Simulation summary

DFT (PBEsol) run on β-Si3N4, under uniaxial strain of +2% in the [0001] direction finished: average volume per atom = 10.6 Å³/atom; vs experimental value: unstrained Si3N4 (P63/m): volume 10.39 Å³/atom (200 K, diffraction)
PBE+U run on TbNi2O4 [Cmcm] finished: average volume per atom = 10.7 Å³/atom
DFT (PBE) run on Bi [C2/m] finished: average volume per atom = 34.7 Å³/atom; vs experimental value: Bi (R-3m): volume 35.07 Å³/atom (78 K, diffraction)
PET-OMat-S (machine-learned potential) run on HfSiC2 [R3m], +0.75% isotropic strain within the (0001) plane finished: average volume per atom = 13.5 Å³/atom
r2SCAN meta-GGA run on TiV2 [Fd-3m], under uniaxial strain of -0.75% in the [111] direction finished: average volume per atom = 14.9 Å³/atom
PET-OMat-S (machine-learned potential) run on L21 MnPd2Al finished: average volume per atom = 14.7 Å³/atom
r2SCAN meta-GGA run on NbSnS2 [P6_3/mmc], under an applied pressure of 4.5 GPa finished: average volume per atom = 20.0 Å³/atom; vs experimental value: NbSnS2 (P63/mmc) at ambient pressure: volume 20.78 Å³/atom (diffraction)
DFT (PBE) run on TaTiSi4 [F222] finished: average volume per atom = 14.4 Å³/atom